Computed values

* ZrCr2MoN4 [P3m1], P3m1 ordered phase, 12% dissimilar pairs: GGA-PBEsol (remark: not the ground state; doubtful: the run may have ended in a false, metastable or unconverged electronic or spin state) a-axis lattice constant 2.812 Å, c-axis length 10.91 Å, theoretical density 7.722 g/cm3, ⟨dNN⟩ 2.079 Å
* ordered W0.5Mo0.5Se2, two-dimensional crystal: GGA-PBE a-axis lattice constant 3.319 Å, lattice parameter b 5.749 Å, ⟨dNN⟩ 2.543 Å, thickness d from the bottommost to the topmost atom 3.349 Å, min. W–1NN distance 2.541 Å, distance from W to its farthest first-shell neighbor 2.546 Å
* GePb3C3Sn [Pm], -1% biaxial strain parallel to (100): GGA-PBEsol a-axis lattice constant 6.839 Å, lattice parameter b 3.731 Å, c-axis length 6.775 Å, theoretical density 8.626 g/cm3, ⟨dNN⟩ 2.297 Å, min. Pb–1NN distance 2.255 Å
* CdSiN2 [R3m], +1% biaxial strain parallel to (0001): GGA-PBEsol a-axis lattice constant 3.164 Å, c-axis length 17.04 Å, theoretical density 5.683 g/cm3, ⟨dNN⟩ 1.838 Å, min. Si–1NN distance 1.634 Å, distance from Si to its farthest first-shell neighbor 1.634 Å
* Rb2ScAgBr6 [Fm-3m], +3% biaxial strain parallel to (111): GGA-PBE a-axis lattice constant 11.17 Å, theoretical density 3.839 g/cm3, ⟨dNN⟩ 2.929 Å, min. Sc–1NN distance 2.678 Å, distance from Sc to its farthest first-shell neighbor 2.678 Å, εzz (z normal to the (111) plane) -3.085 %
* ordered Sn0.1Si0.4Ge0.5 [R3m], uniaxially strained by -0.8% along [0001]: GGA-PBEsol a-axis lattice constant 3.997 Å, c-axis length 48.71 Å, theoretical density 4.393 g/cm3, ⟨dNN⟩ 2.406 Å, min. Sn–1NN distance 2.537 Å, distance from Sn to its farthest first-shell neighbor 2.622 Å
* copper indium oxide [R-3m], P = 20 GPa: GGA-PBE a-axis lattice constant 3.221 Å, c-axis length 14.25 Å, theoretical density 8.187 g/cm3, ⟨dNN⟩ 2.204 Å, ⟨d⟩ from the Cu site to its 6 NNs 2.211 Å
* alpha-trigermanium tetranitride, P = 8 GPa: GGA-PBEsol a-axis lattice constant 8.112 Å, c-axis length 5.868 Å, theoretical density 5.441 g/cm3, ⟨dNN⟩ 1.813 Å, min. N–1NN distance 1.807 Å, distance from N to its farthest first-shell neighbor 1.830 Å; vs expt.: Ge3N4 (P31c) at ambient pressure: a = 8.202, c = 5.941 Å (powder); Ge3N4 (α, P31c) at ambient pressure: density 5.25 g/cm³
* Zr3GeO8 [I-42m], uniaxially strained by -1% along [110]: GGA-PBE a-axis lattice constant 5.029 Å, c-axis length 10.59 Å, theoretical density 5.879 g/cm3, ⟨dNN⟩ 1.956 Å, min. O–1NN distance 1.791 Å, distance from O to its farthest first-shell neighbor 2.201 Å; vs expt.: unstrained Zr3GeO8 (I-42m): a = 5.005, c = 10.452 Å (diffraction)
* Na2LiGdGa8 [P6/mmm]: PBE+U a-axis lattice constant 4.414 Å, c-axis length 14.91 Å
* VCr3O6 [R3]: PBE+U a-axis lattice constant 5.082 Å, c-axis length 13.92 Å
* AgCdInSb2 [Cmc21]: GGA-PBE a-axis lattice constant 4.304 Å, lattice parameter b 17.25 Å, c-axis length 7.092 Å, theoretical density 7.298 g/cm3, ⟨dNN⟩ 2.935 Å, min. In–1NN distance 2.987 Å